First-principles data

With r2SCAN+rVV10, we obtain for Ga3P4 in Cm a crystal density of 3.93 g/cm³ and an energy above the lowest-energy combination of other phases of 29 meV/atom.
With r2SCAN+rVV10, we obtain for CoZnPF in Cmc2_1 (remark: the magnetic order is undecided) a net magnetization of 0.04 Bohr magnetons per atom.
With r2SCAN+rVV10, we obtain for Au2(O2)F6 in P2_1 a crystal density of 5.96 g/cm³, an energy above the lowest-energy combination of other phases of 18 meV/atom and an energy of cohesion of 2.78 eV atom⁻¹.
With r²SCAN, we obtain for LiAlH4 in P2/c a V/N of 8.4 Å^3/atom. Measurements on LiAlH4 (P21/c) find a volume of 11.47 Å³/atom (diffraction).
With r2SCAN+rVV10, we obtain for Al3CO2 in P21/c a crystal density of 2.75 g/cm³, an energy above the lowest-energy combination of other phases of 63 meV/atom and an energy of cohesion of 6.00 eV atom⁻¹.
Calculations on orthorhombic perovskite CeMnO3 with r2SCAN+U (remark: the magnetic order is undecided) yield a net magnetization of 1.00 Bohr magnetons per atom.
With r2SCAN+rVV10, we obtain for Rb2CrSe2 in Immm a ΔE_f of -1.10 eV atom⁻¹.
Calculations on LiSc2O3 in Cmcm with r2SCANh yield a net magnetization of 0.00 Bohr magnetons per atom.
With r2SCAN+rVV10, we obtain for LaGa2P3 in Cmc21 a net magnetization of 0.00 Bohr magnetons per atom.
With r²SCAN, we obtain for Co5Al4 in I4/mmm a wavenumber of the lowest optical phonon at the Γ point of 118 cm^-1 and a maximum phonon frequency ω_max at the Gamma point (no NAC) of 397 cm^-1.
With r²SCAN, we obtain for Mn4Ir3Al in P4/mmm a net magnetization of 0.04 Bohr magnetons per atom.
With r2SCAN+U, we obtain for InGaV2O6 in P-1 a ΔE_f of -2.23 eV atom⁻¹.
Calculations on BaB4O7 in Pmn2_1 with r²SCAN yield a theoretical E_g (direct) of 7.91 eV.
Calculations on BaPdAl2O5 in C2 with HSE06 yield a ΔE_f of -2.53 eV atom⁻¹.
Calculations on Fe3IrCd in P2/m with r²SCAN yield a maximum atomic magnetic moment μ_max of 3.03 μB, a magnetic polarization J of 1.51 T, a magnitude of the spin polarization at the Fermi level of 37 % and an E(lowest non-FM order) − E(FM) of 49 meV per magnetic atom.
With r2SCAN+U, we obtain for ZnMn6O7 in R3 a crystal density of 4.61 g/cm³ and an energy above the lowest-energy combination of other phases of 11 meV/atom.